First-principles data

Na3Hg in I4/mmm by PBEsol => crystallographic density D<sub>x</sub> 4.091 g/cc, avg. NN distance r<sub>NN</sub> 3.288 Å, a 5.372 Å, c-axis lattice parameter 7.583 Å, mean distance d<sub>avg</sub> of the 12 nearest atoms from the Na site 3.457 Å [measured: Na3Hg (α, Na3As type, P63/mmc): density = 3.56 g/cm³ (307 K, X-ray density from lattice parameters)]
ilmenite-type MnSnO<sub>3</sub> in R-3, at 9 GPa by PBEsol => volume change -5.150 %
VGe3 in Pm-3n by LDA => total magnetic moment per atom 0.4 μB per atom
GePb<sub>2</sub>C<sub>2</sub>Sn in P3m1 by PET-OMat-S (machine-learned potential) (remark: doubtful: it includes the strain energy of another functional's geometry) => ΔE<sub>f</sub> 1.0 eV per atom
MoReS2Se2 in P-6m2, -1.5% uniaxial strain along [11-20] by optB88-vdW => calculated bandgap energy 0.0 eV
AlGa<sub>5</sub>P<sub>6</sub> in Cm, -1% biaxial strain in the (100) plane by HSE06@PBE => calculated bandgap energy 2.3 eV
γ-HMnO<sub>2</sub> in P2<sub>1</sub>/c, +1.5% shear strain between [100] and [010] by r²SCAN => electron effective mass m* 1.55 m_e
PbAl<sub>2</sub>TiO<sub>6</sub> in P4/mmm by AM05 (remark: doubtful: it includes the strain energy of another functional's geometry) => ΔE<sub>f</sub> -2.3 eV per atom
CaI<sub>2</sub> in Pnnm, -0.8% uniaxial strain along [010] by PBEsol => longest center-to-vertex distance in the I coordination polyhedron 3.120 Å, average transverse strain 0.331 %
ordered WS<sub>0.5</sub>Se<sub>1.5</sub> in P3m1 by GW (G0W0@PBE) => calculated E<sub>g</sub> (direct) 1.751 eV
perovskite BaSnO<sub>3</sub>, started as R3m by GW (G0W0@PBE) => calculated E<sub>g</sub> (direct) 2.507 eV [measured: smallest direct gap = 3.1 eV (cubic perovskite, single crystal, optical transmission)]
L12 Pt<sub>3</sub>Fe by PBE (remark: not the ground state) => near-Fermi-level density of states (DOS, window half-width ≈ 0.2 eV) 1.075 states/eV per atom, average v<sub>F</sub> 3.221 10⁵ m/s, electron spin polarization in an energy window around E<sub>F</sub> -34.28 %, highest spin moment of any atom 3.133 μ_B [measured: ordered moment = 3.3 μB (for Fe)]
TiPdNi<sub>2</sub>Si<sub>4</sub> in Pm, -3% biaxial strain in the (001) plane, other dimensions held by PET-OMat-S (machine-learned potential) => energy difference ΔE with respect to the unstrained lattice 25.90 meV per atom, mean in-plane normal stress in the tension-positive convention -10.59 GPa
CrVO4 in P-421m, +1.2% biaxial strain in the (100) plane by PBEsol+U => highest spin moment of any atom 2.799 μ_B [measured: unstrained CrVO4 (Cmcm): ordered moment = 2.1 μB (powder, for Cr, 4.2 K, low-resolution neutron diffraction)]
WMoS<sub>3</sub>Se in P3m1, +1.6% biaxial strain in the (0001) plane, other dimensions held by GLLB-SC => calculated bandgap energy 0.2 eV
TiN, -2% biaxial strain in the (110) plane by PBE => near-Fermi-level density of states (DOS, window half-width ≈ 0.2 eV) 0.410 states/eV per atom, average v<sub>F</sub> 7.161 10⁵ m/s, energy difference ΔE with respect to the unstrained lattice 14.12 meV per atom, mean in-plane normal stress in the tension-positive convention -12.30 GPa
CdI2-type HfSe<sub>2</sub> by GW (G0W0@LDA) => calculated bandgap energy 0.8 eV [measured: band gap = 1.13 eV (1T octahedral layered)]
Ni2Cu3Al in Pm by LDA => total magnetic moment per atom 0.1 μB per atom
ordered SnS<sub>1.25</sub>Se<sub>0.75</sub> in Cm, -1.5% biaxial strain in the (001) plane by PBEsol => electron effective mass m* 0.36 m_e
rock-salt PbTe in Fm-3m by PBEsol => calculated bandgap energy 0.8 eV [measured: band gap = 0.3 eV (approximate)]
CuPt-ordered Ga<sub>0.5</sub>Al<sub>0.5</sub>As in R3m, -0.75% uniaxial strain along [0001] by PBEsol0 (remark: doubtful: the k-mesh, or the interpolation on it, may be too coarse) => calculated E<sub>g</sub> (direct) 2.196 eV
TiPt<sub>3</sub>Se<sub>8</sub> in C2/m, +2.4% biaxial strain in the (100) plane by r²SCAN => near-Fermi-level density of states (DOS, window half-width ≈ 0.4 eV) 0.282 states/eV per atom
InAlNSb in P3m1 by r²SCAN (remark: doubtful) => average v<sub>F</sub> 4.285 10⁵ m/s
Zn<sub>2</sub>SnGeO<sub>6</sub> in C2/m, +2% uniaxial strain along [001], other dimensions held by PBEsol => energy difference ΔE with respect to the unstrained lattice 3.134 meV per atom, tension-positive uniaxial stress 4.713 GPa